Simulation summary

trigonal BaSi2 (P-3m1), at 0.5 GPa | PET-OMAD-S (machine-learned potential) | C44: 50.86 GPa | Poisson's ratio from the Hill-averaged bulk and shear moduli: 0.237 | speed of sound (longitudinal, polycrystalline): 4.760 km s⁻¹ | shear sound speed (polycrystalline): 2.794 km s⁻¹ | Debye temperature from elastic constants: 318.2 K; vs lab value: BaSi2 (Pnma) at ambient pressure: longitudinal speed of sound 4.1 km/s (measured sound velocity), Debye temperature 260 K
intermetallic IrAg2CuAl4 (P3m1), uniaxially strained by +1.6% along [11-20] | r2SCAN meta-GGA | lattice constant a: 4.219 angstrom | c: 8.104 angstrom | crystal density: 7.618 g cm⁻³ | ⟨dNN⟩: 2.540 angstrom | shortest Cu–neighbor distance in the first coordination shell: 2.438 angstrom | distance from Cu to its farthest first-shell neighbor: 2.945 angstrom
Na2In4I3Cl3 (C2) | r2SCAN meta-GGA | harmonic mean of the directional hole effective masses: 0.617 m₀ | maximum phonon frequency at Γ (simulation cell): 217.5 cm⁻¹
ordered Mg0.4Cd0.4Hg0.2Te (R3m), biaxial ε∥ = -3.6%, (0001) plane | GW (G0W0@r²SCAN) | computed E_gap: 1.5 eV
palladium boride (PdB) (P4/nmm) | HSEsol (remark: doubtful: the k-mesh, or the interpolation on it, may be too coarse) | electronic DOS in a window of about ±0.2 eV centered on the Fermi energy: 0.179 states/eV per atom | Fermi velocity averaged over the Fermi surface: 6.234 10⁵ m/s
ZnAg2SiS4 (Pmn2_1) | DFT (PBEsol) | one-third of the trace of the high-frequency dielectric tensor: 6.811 | n_avg (long-wavelength limit, mean over directions): 2.610
Ni2CuAl (I4/mmm) | PET-OMat-S (machine-learned potential) | polycrystalline shear modulus in the Voigt-Reuss-Hill approximation: 75.37 GPa | modulus of elasticity (Hill average): 196.6 GPa | C11: 247.5 GPa | C12: 107.7 GPa | C13: 147.3 GPa | C33: 206.0 GPa
intermetallic Mn3Ni2 (P4/mmm) | OFR2 (remark: doubtful) | net spin moment: 1.9 μ_B/atom
intermetallic Hf2GaBi3 (P-4m2), at 3 GPa | r2SCAN meta-GGA | lowest q = 0 optical phonon frequency ν_opt (minus sign if imaginary): 61.30 cm⁻¹
AgInTe2 (I-42m), -0.5% biaxial strain in the (110) plane | evGW0@r²SCAN | computed lowest direct bandgap: 1.947 eV; vs lab value: unstrained AgInTe2 (I-42d): smallest direct gap 1.12 eV (300 K, absorption)
intermetallic Ti2VNi (P4/mmm) | DFT (PBEsol) | C13: 126.8 GPa | C33: 222.0 GPa | C44: 71.37 GPa | Poisson's ratio from the Hill-averaged bulk and shear moduli: 0.369
palladium silver gold oxide (Pd3Ag2AuO6) (P2/m) | DFT (PBEsol) (remark: without LO-TO splitting) | maximum zone-center phonon frequency (no LO-TO splitting): 602 cm⁻¹
Ge5C (P2_1), uniaxially strained by +4.5% along [010] | r2SCAN meta-GGA (remark: without LO-TO splitting) | maximum zone-center phonon frequency (no LO-TO splitting): 553 cm⁻¹
intermetallic Zr6GaZn (P-6m2) | DFT (PBEsol) (remark: without LO-TO splitting) | maximum zone-center phonon frequency (no LO-TO splitting): 221 cm⁻¹
CuBSSe (Cc) | DFT (PBEsol) | incompressibility: 114 GPa
vanadium niobium tungsten carbide (VNbWC3) (I4mm), uniaxially strained by +1% along [100] | PET-MAD-S 1.6 (machine-learned potential) | volume: 10 Å³/atom
intermetallic ZrVW4 (F-43m), constrained to the ZrNbW4 lattice | LAK | electronic DOS in a window of about ±0.2 eV centered on the Fermi energy: 0.545 states/eV per atom
intermetallic ZrAuAl (F-43m) | OFR2 | ΔEf: -0.6 eV per atom
ZnSiP2 (P-4m2) | DFT (PBEsol) | computed E_gap: 0.7 eV; vs lab value: ZnSiP2 (chalcopyrite, I-42d): band gap 2.07 eV (pseudodirect)
magnesium hafnium nitride (MgHfN2) (P3m1) | r2SCAN meta-GGA | lowest q = 0 optical phonon frequency ν_opt (minus sign if imaginary): 142.5 cm⁻¹
scheelite-type MoSrO4 (I4_1/a), biaxial ε∥ = +0.75%, (001) plane | r2SCAN meta-GGA | computed E_gap: 4.2 eV
yttrium iron silicide (YFeSi) (P4/nmm) | mBEEF | ΔEf: -0.6 eV per atom
Zn2Mg4GeO8 (I4/mmm) | r2SCAN meta-GGA | volume: 10 Å³/atom
Nb2PtAl3 (P63/mmc) | r2SCAN meta-GGA | electron-phonon resistivity at 300 K: 17 micro-ohm cm
Ga3BP4 (P-4m2) | r2SCAN meta-GGA | harmonic mean of the directional hole effective masses: 0.242 m₀
hafnium carbide (Hf2C) (Fd-3m) | DFT (PBEsol) | electronic DOS in a window of about ±0.4 eV centered on the Fermi energy: 0.383 states/eV per atom | polycrystalline shear modulus in the Voigt-Reuss-Hill approximation: 86.62 GPa | modulus of elasticity (Hill average): 219.3 GPa | C11: 228.7 GPa | C12: 120.1 GPa | C44: 118.5 GPa
ordered Ta0.5Nb0.5VN2 (Pmm2) | r2SCAN meta-GGA | volume: 10 Å³/atom
In2SbBi (I-42d) | PET-OMAD-S (machine-learned potential) | lowest q = 0 optical phonon frequency ν_opt (minus sign if imaginary): 30.03 cm⁻¹
Pb2Ca6NF (Fm-3m) | DFT-LDA | speed of sound (longitudinal, polycrystalline): 4.698 km s⁻¹ | shear sound speed (polycrystalline): 2.939 km s⁻¹ | Debye temperature from elastic constants: 343.0 K
FeNi3S4 (P-43m) | DFT (PBEsol) | C44: 23.67 GPa | largest on-site spin moment: 0.633 μB | Poisson's ratio from the Hill-averaged bulk and shear moduli: 0.278 | speed of sound (longitudinal, polycrystalline): 4.473 km s⁻¹ | shear sound speed (polycrystalline): 2.482 km s⁻¹ | Debye temperature from elastic constants: 326.7 K
ferroelectric orthorhombic HfO2, [001] axis strained by -4.5%, remaining dimensions unchanged | PET-MAD-S 1.6 (machine-learned potential) | elastic strain energy: 29.53 meV/atom | uniaxial stress (tension positive): -18.30 GPa
calcium zinc telluride (Ca2ZnTe3) (P6_322) | r2SCAN meta-GGA | ΔEf: -1.2 eV per atom